DFT results

evGW@r2SCAN run on ScHOSe [P21/m], on the lattice of YHOSe finished: calculated band gap = 4.00 eV
RPA@r2SCAN run on hafnium tantalum boride HfTaB4 [P6/mmm, no. 191] finished: formation energy per atom = -0.85 eV/atom
PBEsol run on magnesium zinc mercury oxide MgZnHgO3 [P2/m, no. 10] finished: mean atomic volume = 11.9 Å³/atom
optB88-vdW run on Mn3WB8 [Fmmm] finished: magnetic moment per atom = 0.60 μB per atom
HSE06 run on titanium oxide TiO2 [C2/m, no. 12], on the lattice of ZrO2 finished: calculated band gap = 3.44 eV [measured: unstrained TiO2 (phase not stated): band gap 3.3 eV]
HSE06 run on bismuth oxide Bi4O7 [P-1, no. 2], +3% biaxial strain in the (100) plane, other dimensions held finished: calculated band gap = 2.24 eV [measured: unstrained Bi4O7 (P-1): band gap 1.82 eV (powder, UV-vis diffuse reflectance)]
r2SCAN run on CuAgB2S4 [I-4], +1.2% biaxial strain in the (100) plane finished: total energy per atom referenced to zero strain = 1.990 meV per atom, average in-plane stress (σxx + σyy)/2 (tensile > 0) = 1.743 GPa
PBEsol run on rubidium scandium telluride RbScTe2 [P63/mmc, no. 194] (remark: without LO-TO splitting) finished: top zone-centre optical mode = 243 cm⁻¹
PBEsol run on Sr2AlNbO6 [I4/m], -1.2% uniaxial strain along [110] finished: εs = 26.0 [measured: unstrained Sr(Al0.5Nb0.5)O3 (alloy, cubic): static permittivity 17.3]
AM05 run on sodium rhodium fluoride NaRhF6 [R-3, no. 148], -0.8% biaxial strain in the (0001) plane finished: density of states within about 0.2 eV of the Fermi energy = 0.887 states/eV per atom, spin polarization around the Fermi energy = -99.95 %, maximum local spin moment = 1.116 μ_B
PBEsol run on ordered In0.75Ga0.25P0.25As0.75 [R3m, no. 160] finished: mean atomic volume = 26.2 Å³/atom
r2SCAN run on HfZrGe2O8 [I-4m2], +3% biaxial strain in the (100) plane, other dimensions held finished: total energy per atom referenced to zero strain = 34.04 meV per atom, average in-plane stress (σxx + σyy)/2 (tensile > 0) = 14.42 GPa